DFT results

[WC] PdSrP6 (C2/m) (remark: doubtful: the gap is so narrow that the bands may be inverted): hole effective mass (harmonic mean over directions) = 0.365 m0
[DFT-PBEsol] La8As2Te4SeS (C2/m): atomic volume = 29.8 A^3/atom
[DD-RSH-CAM] AsGaO3 (P4mm): calculated minimum direct band gap = 3.867 eV
[MS2] Ta2Si3C2Ge3 (R3m): N(E) within ~0.2 eV of E_F = 0.577 states/eV per atom
[PET-OMat-S (machine-learned potential)] Co2MnHf3 (P-3m1): incompressibility = 156 GPa
[DFT-r2SCAN] BiScY2S6 (C2/m): hole effective mass (harmonic mean over directions) = 1.392 m0
[SevenNet-l3i5 (machine-learned potential)] CrRu3Co2 (Amm2): atomic volume = 12.9 A^3/atom
[MACE-MPA-0 (machine-learned potential)] Ta3NaK2O9 (P-3m1) (remark: without LO-TO splitting): ω_max(Γ) = 892 1/cm
[DFT-r2SCAN] Sn3Bi2Se3Te3 (C2/m): formation energy from the elements = -0.26 eV/atom
[DFT-PBEsol] Al5Ir2NiCo2 (P-1): N(E) within ~0.4 eV of E_F = 0.430 states/eV per atom
[DFT-HSE06] InAl3N4 (Pm-3m): strong-absorption onset (α = 10 μm⁻¹) = 5.365 eV, reflectance (589 nm) = 15.70 %, real part of the complex refractive index at 589 nm = 2.312, imaginary part of the refractive index at 589 nm = 0.000, real part of the complex refractive index at 193 nm = 3.054, imaginary part of the refractive index at 193 nm = 0.377
[DFT-HSE06] TaSr4SbN2O6 (Amm2): cell parameter a = 5.702 Å, unit-cell parameter b = 12.52 Å, lattice parameter c = 5.758 Å, density ρ = 6.281 g/cc, average nearest-neighbor distance = 2.118 Å
[DFT-PBEsol] TiAu4 (I4/m), -2% biaxial strain in the (001) plane: atomic volume = 16.4 A^3/atom
[r2SCAN+D3(BJ)] CdSe (P63/mmc), starting from the NiAs-type structure: cell parameter a = 3.996 Å, lattice parameter c = 6.632 Å, density ρ = 6.931 g/cc, average nearest-neighbor distance = 2.841 Å, minimum nearest-neighbour distance for Cd = 2.841 Å; vs measured: CdSe (P63mc): density = 5.74 g/cm³ (300 K)
[SCAN+rVV10] Fe5Pb (Cmmm): net magnetic moment μ = 2.30 μ_B/atom
[r2SCAN-L] AuPd3Lu (P-1) (remark: doubtful: it includes the strain energy of another functional's geometry): formation energy from the elements = -0.63 eV/atom
[DFT-PBEsol] tetragonal Ta5Si3: elastic stiffness constant C33 = 371.2 GPa, elastic stiffness constant C44 = 98.81 GPa, polycrystalline Poisson's ratio ν (Hill average) = 0.269, longitudinal sound velocity v_l (polycrystalline) = 5.429 km s⁻¹, isotropic aggregate V_S = 3.054 km s⁻¹, θ_D from the mean sound velocity = 404.9 K
[DFT-PBEsol] Sc4GeSe3 (P2/c): N(E) within ~0.4 eV of E_F = 0.416 states/eV per atom, energy relative to the I4/mmm ordering = 4.623 meV atom⁻¹
[MACE-MPA-0 (machine-learned potential)] Mn2FeMoO6 (R3): elastic stiffness constant C44 = 29.31 GPa, polycrystalline Poisson's ratio ν (Hill average) = 0.364, longitudinal sound velocity v_l (polycrystalline) = 5.538 km s⁻¹, isotropic aggregate V_S = 2.563 km s⁻¹, θ_D from the mean sound velocity = 374.8 K
[TASK] ZnCdMg2S4 (P3m1), +2.4% biaxial strain parallel to (0001), zero out-of-plane strain: m_e* = 0.33 m0
[HSEsol] PbAl2GaLa2 (P-6m2), at the lattice parameters of La2GaAl2Ge: calculated bandgap energy = 0.00 eV
[r2SCAN+D3(BJ)] C13H16Ru (P212121), at p = 4 GPa (remark: doubtful: the cell isn't fully relaxed): m_e* = 3.47 m0
[MACE-MPA-0 (machine-learned potential)] LiMg7 (P-6m2): atomic volume = 22.4 A^3/atom
[DFT-PBEsol] Nb2Ti3C4 (C2/m), biaxially strained by -1.2% in the (010) plane: atomic volume = 11.2 A^3/atom
[DFT-r2SCAN] Ge4SSeTe2 (C2/m): density ρ = 5.771 g/cc, average nearest-neighbor distance = 2.813 Å, cell parameter a = 13.41 Å, unit-cell parameter b = 4.067 Å, lattice parameter c = 7.040 Å, β (conventional cell) = 100.1 deg
[PET-OMat-S (machine-learned potential)] Zr4C3P (R-3m): incompressibility = 187 GPa
[WC] CdS (P3m1): hole effective mass (harmonic mean over directions) = 0.301 m0; vs measured: CdS (phase not stated): hole mass = 0.81 m_e (1.7 K, cyclotron resonance)
[SevenNet-0 (machine-learned potential)] Pt7Co (Fm-3m), biaxially strained by +1% in the (001) plane: strain energy = 1.204 meV atom⁻¹, ⟨σ_∥⟩ (tension positive) = 1.223 GPa
[GW (G0W0 from HSE06)] NaAlSe2 (I-42d): calculated minimum direct band gap = 4.495 eV
[rVV10] C6H4S4 (P-1), at 4.5 GPa (remark: doubtful: the cell isn't fully relaxed): atomic volume = 11.8 A^3/atom; vs measured: C6H4S4 (P-1) at ambient pressure: volume = 14.46 Å³/atom (100 K, diffraction)
[HSE06+D3] GeF4 (I-43m), at p = 3 GPa (remark: doubtful: two programs disagree under rev-vdW-DF2): atomic volume = 13.6 A^3/atom; vs measured: GeF4 (I-43m) at ambient pressure: volume = 16.50 Å³/atom (diffraction)
[DFT-r2SCAN] AuCuSr2O4 (C2/m) (remark: doubtful: two programs disagree under PBEsol): hole effective mass (harmonic mean over directions) = 2.040 m0